| compound | space group | system | theory | remark | work function φ [eV] | lab value |
|---|---|---|---|---|---|---|
| SrNi2Ge2 | I4/mmm | (101) surface, 3.8 Å film | optB88-vdW | - | 4.51 | - |
| In$_{5}$Mg | P$\bar{6}$2m | (10$\bar{1}$0) facet, slab thickness = 15.1 Å | GGA-PBE | - | 3.86 | - |
| HfN$_{2}$V | P$\bar{6}$m2 | (11$\bar{2}$0) facet, slab thickness = 7.4 Å | GGA-PBEsol | - | 3.91 | - |
| MnP-type PdSi | Pnma | (010) surface, 8.6 Å film | r²SCAN | - | 4.76 | - |
| ClCr$_{2}$N | P3m1 | (11$\bar{2}$0) facet, slab thickness = 9.4 Å | GGA-PBEsol | - | 4.60 | - |
| S$_{4}$SeSn$_{4}$Te$_{3}$ | P3m1 | 2D form, 1L | r2SCAN+D3(BJ) | doubtful | 5.00 | - |
| bismuth-I | - | (11$\bar{2}$0) facet, slab thickness = 11.3 Å | GGA-PBE | - | 4.20 | Bi (rhombohedral, R-3m): work function = 4.4 eV (photoelectric) |
| Bi$_{2}$Fe$_{2}$Rb | I4/mmm | (101) facet, slab thickness = 3.5 Å | GGA-PBE | - | 3.32 | - |
| Al$_{2}$SSe | - | $\mathrm{Sb_{Se}}$ in a sheet, on 1 of 9 sublattice sites | GGA-PBE | doubtful | 5.33 | - |
| GePt$_{2}$Si | Pmn2$_{1}$ | (100) facet, slab thickness = 7.3 Å | GGA-PBE | - | 4.74 | - |
| PdSSe | P2$_{1}$/c | (001) facet, slab thickness = 5.6 Å | GGA-PBE | - | 4.88 | - |
| fluorite-type cobalt disilicide | Fm$\bar{3}$m | (111) facet, slab thickness = 15.3 Å | GGA-PBEsol | - | 5.13 | CoSi2 (Fm-3m): work function = 4.55 eV (polycrystal) |
| Al$_{5}$Cd$_{2}$ | I4/mmm | (100) facet, slab thickness = 5.9 Å | GGA-PBEsol | - | 4.01 | - |
| iron (Fe) | Fm$\bar{3}$m | (111) facet, slab thickness = 3.9 Å | GGA-PBE | doubtful | 3.86 | Fe (bcc, Im-3m): work function = 4.81 eV (single crystal, (111) face, photoemission) |
| SiZr$_{3}$ | P4$_{2}$/n | (110) facet, slab thickness = 7.7 Å | r²SCAN | - | 3.38 | - |
| tantalum disilicide (TaSi$_{2}$) | Fddd | (001) facet, slab thickness = 13.0 Å | GGA-PBEsol | - | 4.38 | TaSi2 (P6222): work function = 4.71 eV (298 K) |
| strontium monosilicide (SrSi) | - | film, in (100) orientation,, approximately 9 Å thick | LDA | - | 3.36 | - |
| Mo$_{3}$N$_{4}$W | P$\bar{6}$m2 | (11$\bar{2}$0) facet, slab thickness = 7.1 Å | GGA-PBEsol | - | 4.40 | - |
| Ni$_{2}$V | - | film, in (001) orientation,, approximately 8 Å thick | r²SCAN | - | 4.94 | - |
| GeSb$_{2}$Se$_{4}$ | R3m | 2D form, 2 layers thick | rev-vdW-DF2 | doubtful | 4.66 | - |
| Zr2IrAuSn2 | R3m | (11-20) surface, 9.0 Å film | GGA-PBEsol | - | 4.20 | - |
| Au3In | Pmmn | (001) surface, 10.3 Å film | GGA-PBE | - | 4.52 | - |
| AsCu$_{2}$ | P4/nmm | (100) facet, slab thickness = 7.5 Å | r2SCAN+rVV10 | - | 5.01 | - |
| CsCl-type cobalt aluminide | - | (110) facet, slab thickness = 14.1 Å | GGA-PBE | - | 4.87 | - |
| InPN2 | P3m1 | sheet, 1 layer | LDA | doubtful | 4.50 | - |
| CoCuSn$_{2}$ | P$\bar{3}$m1 | (10$\bar{1}$0) facet, slab thickness = 3.4 Å | GGA-PBEsol | - | 4.52 | - |
| Al$_{2}$Ni | C2/m | (100) facet, slab thickness = 18.9 Å | LDA | - | 4.46 | - |
| Bi$_{2}$MnTe$_{4}$ | - | $\mathrm{Sn_{Bi}}$ in a sheet, 12.5% Sn doping | HSE | doubtful | 5.29 | - |
| InP | - | (110) film, about 10 Å thick, with Al for the outermost In | GGA-PBE | - | 4.88 | - |
| 2H-TaS2 | P63/mmc | sheet, 5 layers | PBE+D3(BJ) | - | 5.94 | TaS2 (P63/mmc): work function = 5.6 eV |
| TaAs2 | C2/m | (001) surface, 13.5 Å film | GGA-PBEsol | - | 5.02 | - |
| CrTe$_{3}$Zn$_{2}$ | Imm2 | (010) facet, slab thickness = 19.8 Å | revPBE | - | 4.75 | - |